formula	space group	system	theory	remark	result	measured
LaScCS	R3m, No. 160	-	PBEsol	doubtful: the gap is so narrow that the bands may be crossed or inverted	computed Eg 0.07 eV	-
MgHg3Te4	P-43m, No. 215	-	LDA	-	formation enthalpy -0.30 eV per atom	-
BeHg3SeTe3	R3m, No. 160	-	r2SCAN	-	volumetric mass density 7.251 g/cm3; ⟨dNN⟩ 2.631 Å; unit-cell parameter a 4.412 Å; lattice parameter c 43.72 Å; avg. NN distance at the Be site (4 neighbors) 2.582 Å	-
YPtAu2	P4/mmm, No. 123	-	optB86b-vdW	-	N(E) within ~0.2 eV of EF 0.662 states/eV per atom; avg. Fermi velocity vF 4.753 10⁵ m/s	-
K2ZnGeO4	I-4	on the lattice of K2CdGeO4	PBEsol	without LO-TO splitting	maximum zone-center phonon frequency (no LO-TO splitting) 712 cm⁻¹	unstrained K2ZnGeO4 (Pca21): highest zone-centre phonon 801.5 cm⁻¹ (powder, Raman)
LuTiSi	P4/nmm, No. 129	-	r2SCAN	-	formation enthalpy -0.73 eV per atom	-
LiMgIrSn	F-43m, No. 216	-	HSE06	-	formation enthalpy -0.52 eV per atom	-
HfIn2	P4/mmm, No. 123	-	r²SCAN+D3(BJ)	-	formation enthalpy -0.19 eV per atom	-
anti-CdCl2-type Y2C	-	+4.5% shear, axes [11-20] and [1-100]	HISS	-	computed Eg 0.00 eV	unstrained Y2C (R-3m): band gap 0 eV (metallic, no gap)
Sc3HfSn2N2	P3m1, No. 156	-	BEEF-vdW	-	N(E) within ~0.2 eV of EF 0.381 states/eV per atom	-
TiRh2Ge2	I4/mmm, No. 139	biaxially strained by +2% in the (001) plane	r2SCAN	-	N(E) within ~0.2 eV of EF 0.610 states/eV per atom; strain energy per atom 9.988 meV atom⁻¹; mean in-plane stress (negative in compression) 4.850 GPa	-
Zr2NbAuN	P4/mmm, No. 123	-	PBEsol	-	C33 417.6 GPa; C44 56.06 GPa; Poisson's ratio (Hill) 0.318; aggregate compressional wave velocity VP 5.478 km s⁻¹; transverse elastic wave velocity in the polycrystal 2.832 km s⁻¹; ΘD (elastic) 371.4 K	-